Ca2(C2O4)(O2) (C2/m) | an optimally tuned hybrid | calculated electronic band gap 5.64 eV
Fe$_{2}$AlSb (P3m1) | r2SCAN+rVV10 | mass per unit volume 6.22 g/cm3 | decomposition energy ΔE$_{d}$ (compound minus competing phases) 164 meV atom⁻¹ | cohesive energy per atom 4.10 eV atom⁻¹ | total DOS at the Fermi energy 0.49 per eV per atom
Mn$_{2}$Ga (I4/mmm) | r2SCAN meta-GGA | mass per unit volume 6.85 g/cm3 | cohesive energy per atom 3.24 eV atom⁻¹ | total DOS at the Fermi energy 0.82 per eV per atom
ScB (R-3m) | r2SCAN meta-GGA | mass per unit volume 3.40 g/cm3 | decomposition energy ΔE$_{d}$ (compound minus competing phases) 11 meV atom⁻¹ | cohesive energy per atom 5.78 eV atom⁻¹ | total DOS at the Fermi energy 0.39 per eV per atom
Na$_{8}$MgIn$_{6}$TiS$_{16}$ (R-3m) | HSE06 hybrid DFT | magnetization M 0.00 μ_B/atom
B$_{2}$AsP(211) surface (I-42d) | r2SCAN meta-GGA (remark: may be polar) | surface energy per unit area 1.86 J m-2
Cr$_{5}$Sn (P-3m1) | GGA-PBEsol | mass per unit volume 8.14 g/cm3 | decomposition energy ΔE$_{d}$ (compound minus competing phases) 196 meV atom⁻¹ | total DOS at the Fermi energy 0.43 per eV per atom
Co$_{6}$NiGe(110) surface (Fm-3m) | r2SCAN meta-GGA | surface energy per unit area 2.09 J m-2
L21 Ru$_{2}$MnGa(111) surface | r2SCAN meta-GGA | surface energy per unit area 2.83 J m-2
Re$_{2}$FeB (P6$_{3}$/mmc) | r2SCAN meta-GGA | V/N 12.1 Å3/atom
YIn$_{3}$N$_{4}$ (P2/m) | r2SCAN meta-GGA | V/N 15.4 Å3/atom
CuMnO2 (C2/m) | r2SCAN meta-GGA | maximum local magnetic moment 3.26 μ_B | magnetization 0.00 T | energy advantage of parallel spin alignment over the best alternative arrangement -49 meV per magnetic atom; vs measured: ordered moment 3.03 μB (for Mn, 4 K, neutron powder diffraction)